DFT results

Crystal & Symmetry & Case & Method & Volume [Å³ per atom] & expt. \\
\hline
Cu5Si (pentacopper silicide) & R32, rhombohedral & - & mBEEF & 11.3 & - \\
WTiSi2C4 & P3m1, trigonal & - & SG4 & 11.5 & - \\
calcium arsenide (CaAs3) & C2/m, monoclinic & - & HISS+SOC & 23.4 & CaAs3 (P-1): volume = 22.86 Å³/atom (diffraction) \\
Ag2GeS3 & Cc, monoclinic & - & PET-OMAD-S (machine-learned potential) & 21.5 & Ag2GeS3 (Cmc21): volume = 22.06 Å³/atom (diffraction) \\
NaNb3O8 (sodium triniobate) & C2/c, monoclinic & - & MACE-MPA-0 (machine-learned potential) & 12.9 & NaNb3O8 (Pmmn): volume = 14.05 Å³/atom (diffraction) \\
B5P3Sb2 & R3m, rhombohedral & ε_biax = +3% in the (0001) plane & PBEsol & 14.7 & - \\
3R β-CuCNS & R3m & -1% uniaxial strain along [11-20] & BLYP & 18.6 & unstrained CuCNS (Pbca): volume = 16.53 Å³/atom (diffraction) \\
Mo-Al compound MoAl & Pmma, orthorhombic & - & MACE-MPA-0 (machine-learned potential) & 15.1 & - \\
CuCOBr & Pmn21, orthorhombic & - & LDA & 18.0 & - \\
Ta-Pt-Ti compound Ta2PtTi3 & R-3m, rhombohedral & - & r2SCAN+SOC & 16.8 & - \\
In5GaAs3PSb2 & P1, triclinic & ε_biax = -2.4% in the (010) plane & PET-MAD-S 1.6 (machine-learned potential) & 28.3 & - \\
BiSeBr (bismuth selenide bromide) & P21/m, monoclinic & - & r2SCAN+D3(BJ)-ATM & 32.3 & - \\
strontium magnesium zinc nitride (SrMgZnN2) & I4mm, tetragonal & - & vdW-DF-cx & 15.9 & - \\
Sr4BiTeSBr & I-4m2, tetragonal & - & rVV10 & 34.9 & - \\
Cd2Hg2SSe2Te & C2, monoclinic & - & r2SCAN & 29.7 & - \\
TiCu7 & Fm-3m & - & PBEsol & 12.0 & - \\